First-principles data

Within DFT (PBE), PbSi2C2Sn [Cm] (remark: doubtful) is found to have a density of electronic states g(E) within roughly 0.4 eV on either side of the Fermi level of 0.186 states/eV per atom. Fe2BaSe3 [Pnma] was studied in DFT (PBEsol) (remark: not the ground state), where its density of electronic states g(E) within roughly 0.4 eV on either side of the Fermi level equals 0.798 states/eV per atom, its spin polarisation of the electronic states near the Fermi level equals -6.81 % and its largest on-site spin moment equals 2.414 μ_B. In experiments on it, the ordered moment is 2.8 μB (orthorhombic Pnma, powder, for Fe, neutron scattering). Within GFN1-xTB (tight binding), a Cl atom occupying a Se lattice site (ClSe) (site 4 of 4) in WNbSe4 [P-3m1] (site fraction 1/24) is found to have a density of electronic states g(E) within roughly 0.4 eV on either side of the Fermi level of 0.512 states/eV per atom. A Cu atom occupying a Ni lattice site (CuNi) (site 4 of 5) in Ni7CoFe8 [P2/m] (dopant: Cu, 7.14%) was studied in DFT (PBEsol), where its density of electronic states g(E) within roughly 0.4 eV on either side of the Fermi level equals 0.869 states/eV per atom, its spin polarisation of the electronic states near the Fermi level equals -25.10 %, its total magnetic moment per cell equals 51.18 μ_B and its largest on-site spin moment equals 2.549 μ_B. Within rev-vdW-DF2, D019 Al3Y is found to have a density of electronic states g(E) within roughly 0.4 eV on either side of the Fermi level of 0.332 states/eV per atom. Ga3AsN2 [I-4m2] was studied in r2SCAN meta-GGA, where its density of electronic states g(E) within roughly 0.4 eV on either side of the Fermi level equals 0.065 states/eV per atom. ordered Ta0.5Nb0.5Al3 [P4/mmm] was studied in PW91, where its density of electronic states g(E) within roughly 0.4 eV on either side of the Fermi level equals 0.169 states/eV per atom. Within DFT (PBEsol), a neutral Cu monovacancy (VCu) in CuSrSb [P63/mmc] (24-atom supercell) is found to have a density of electronic states g(E) within roughly 0.4 eV on either side of the Fermi level of 0.147 states/eV per atom.